First-principles data

| Formula | Symmetry | Case | Functional | Remark | Result | measured |
|---|---|---|---|---|---|---|
| VNiGa2 | P4/mmm | (110) surface, 7.7 Å film | GGA-PBEsol | - | surface energy 1.7 J m⁻² | - |
| FeAg3F7 | Cmmm | - | GGA-PBEsol | not the ground state | density of states within about 0.4 eV of the Fermi energy 0.525 states/eV per atom; spin polarization ratio near the Fermi energy 37.81 %; largest atomic spin magnetic moment 3.806 Bohr magnetons | - |
| CCrTi | P-62m, hexagonal | B<sub>C</sub> center (9-fold site), 1 out of 9 | HSE | - | density of states within about 0.4 eV of the Fermi energy 0.135 states/eV per atom; spin polarization ratio near the Fermi energy -45.81 %; total magnetization of the cell 12.6 Bohr magnetons; largest atomic spin magnetic moment 1.875 Bohr magnetons | - |
| MnO<sub>6</sub>V<sub>2</sub>Zr | R3, rhombohedral | - | r²SCAN | - | largest atomic spin magnetic moment 4.259 Bohr magnetons | - |
| CGa<sub>2</sub>NV<sub>6</sub> | C2/m, monoclinic | - | PBEsol+DMFT | - | largest screened d-shell local moment in the paramagnetic phase 0.260 Bohr magnetons; instantaneous d-shell moment (maximum over sites) 1.870 Bohr magnetons; QP mass enhancement 1.341 | - |
| Mo<sub>2</sub>Te<sub>8</sub>VW | P1, triclinic | Te<sub>Mo</sub><sup>0</sup> center (site 2 of 2), 24 atoms per supercell | PBEsol+DMFT | - | largest screened d-shell local moment in the paramagnetic phase 1.493 Bohr magnetons; instantaneous d-shell moment (maximum over sites) 2.288 Bohr magnetons | - |
| CaCuTe<sub>3</sub>Y | Cmcm, orthorhombic | - | HSE | - | calculated widest band gap in the vicinity of the Fermi level 1.187 eV; calculated occupied-unoccupied gap 1.187 eV | - |
| O<sub>4</sub>SnSr<sub>2</sub> | P4<sub>2</sub>/ncm, tetragonal | Ir<sub>Sn</sub> center, 1 out of 4 | DSH | - | calculated widest band gap in the vicinity of the Fermi level 3.562 eV; calculated occupied-unoccupied gap 3.562 eV; total magnetization of the cell 1 Bohr magnetons; largest atomic spin magnetic moment 0.628 Bohr magnetons | undoped O4SnSr2 (Cmce): optical gap = 4.6 eV (roughly, at an unstated temperature, by optical absorption) |
| TaRh7 | Fm-3m | neutral O interstitial, 32-atom cell, Rh-rich | MS-PBEl | doubtful: it includes the strain energy of another functional's geometry | formation enthalpy 0.9 eV | - |
| AlAuTi | F-43m, cubic | Pb<sub>Al</sub> center, 1 out of 8 | HSE | doubtful: it includes the strain energy of another functional's geometry | substitution energy 1.6 eV | - |
| Nb3B2 | P4/mbm | Br substituting for B, 1 in 12 | GGA-PBEsol | - | substitution energy 3.9 eV | - |
| GeIn<sub>2</sub>STe<sub>2</sub>(11-20) surface | P3m1, trigonal | 6.2 Å thick | r²SCAN | - | surface energy 0.2 J m⁻² | - |
| BiLaY | P4/nmm, tetragonal | - | GGA-PBEsol | without LO-TO splitting | ω<sub>max</sub>(Γ) 168 1/cm | - |
| Cd<sub>5</sub>MgS<sub>6</sub> | P3m1, trigonal | As<sub>S</sub> center (site 2 of 6), 1 out of 18 | r2SCAN-L | doubtful: it includes the strain energy of another functional's geometry | substitution energy 2.5 eV | - |
| zircon DyO<sub>4</sub>V(110) surface | - | 7.6 Å thick | GGA-PBEsol | - | electron work function 5.9 eV | - |
| PtSrZn(11-20) surface | P-6m2, hexagonal | 4.3 Å thick | MACE-MPA-0 (machine-learned potential) | - | surface energy 0.7 J m⁻² | - |
| CN<sub>2</sub>Ni | Cmcm, orthorhombic | O<sub>N</sub> center, 1 out of 16 | r²SCAN | doubtful | total magnetization of the cell 0.038 Bohr magnetons; largest atomic spin magnetic moment 1.513 Bohr magnetons | - |
| AlCo<sub>2</sub>Fe<sub>2</sub>(0001) surface | R-3m, rhombohedral | 12.3 Å thick | r²SCAN | - | electron work function 4.1 eV | - |
| Ag<sub>2</sub>Au<sub>2</sub>BaMg<sub>6</sub> | Amm2, orthorhombic | - | GGA-PBEsol | - | cell volume per atom 22 Å³/atom | - |
| MgSeTe<sub>5</sub>Zn<sub>5</sub> | P1, triclinic | Hg<sub>Zn</sub> center (site 1 of 5), 1 out of 10 | GGA-PBEsol | - | substitution energy 0.6 eV | - |
| SnTi<sub>3</sub> | Pm-3m, cubic | Mg<sub>Ti</sub> center, 1 out of 24 | HSE | - | substitution energy 0.4 eV | - |
| GeSSe | P2<sub>1</sub>/c, monoclinic | free-standing 2D crystal, 1-layer-thick film | DFT-LDA | - | ionization potential 6.2 eV | - |
| Ti5Ta3C4 | Cm | - | GGA-PBEsol | - | density of states within about 0.4 eV of the Fermi energy 0.630 states/eV per atom | - |
| RhSr<sub>2</sub> | - | slab cut parallel to the (111) plane, approximately 8 Å thick, with Na on the outermost Sr sites | PBEsol+DMFT | - | largest screened d-shell local moment in the paramagnetic phase 0.006 Bohr magnetons; instantaneous d-shell moment (maximum over sites) 0.812 Bohr magnetons | - |
| Sr2ZnWO6 | I4/m | (100) surface, 8.3 Å film | r²SCAN | - | surface energy 1.3 J m⁻² | - |
| In<sub>2</sub>MoO<sub>8</sub>Te(010) surface | Cmmm, orthorhombic | 10.4 Å thick | r2SCAN+D3(BJ)-ATM | - | electron affinity 5.3 eV | - |
| Nb<sub>3</sub>Ta<sub>4</sub>V | P4/mmm, tetragonal | Pb<sub>Nb</sub> center (14-fold site), 1 out of 12 | r2SCAN+SOC | - | substitution energy 0.5 eV | - |
| body-centered cubic Ta(001) surface | - | 4.9 Å thick | HSEsol | - | electron work function 3.8 eV | work function = 4.15 eV (single crystal, (001) face) |
| MgPd<sub>8</sub>Pt<sub>2</sub> | P-1, triclinic | Pd<sub>Pt</sub><sup>0</sup> center, supercell size: 33 atoms, reference: pure elements | BEEF-vdW | doubtful: it includes the strain energy of another functional's geometry | formation enthalpy 0.0 eV | - |
| KLiNb<sub>2</sub>O<sub>6</sub> | R3, rhombohedral | - | vdW-DF-cx | doubtful: the cell is unstable against strain in DFT | Voigt–Reuss–Hill shear modulus 54.74 GPa; VRH Young's modulus 137.8 GPa; Poisson's ratio ν<sub>H</sub> in the Hill approximation 0.258; longitudinal sound velocity v<sub>l</sub> (polycrystalline) 6.168 km/s; speed of sound (shear waves, polycrystal) 3.520 km/s; Debye characteristic temperature from elastic data 504.2 K | - |
| Cs<sub>2</sub>In<sub>9</sub>Rb | I-4m2, tetragonal | - | PET-MAD-S 1.6 (machine-learned potential) | - | cell volume per atom 35 Å³/atom | - |
| Pb<sub>5</sub>S<sub>6</sub>Sn(010) surface | C2/m, monoclinic | 18.7 Å thick | HSE | - | calculated electronic band gap 0.4 eV | - |